* orthorhombic InAl2PAs2 (space group No. 44), biaxially strained by -2.4% in the (010) plane: GFN1-xTB (tight binding) V/N 22.3 Å³ per atom
* trigonal Ba2HfZrS6 (space group No. 164): DFT-PBEsol V/N 24.4 Å³ per atom
* trigonal MgZn3O4 (space group No. 156), uniaxially strained by +1.6% along [1-100]: rigid-ion Morse (force field) V/N 11.8 Å³ per atom
* rhombohedral sodium gallate (space group No. 166): PBE+U V/N 10.8 Å³ per atom [experimental value: NaGaO2 (Pna21): volume = 13.12 Å³/atom (diffraction)]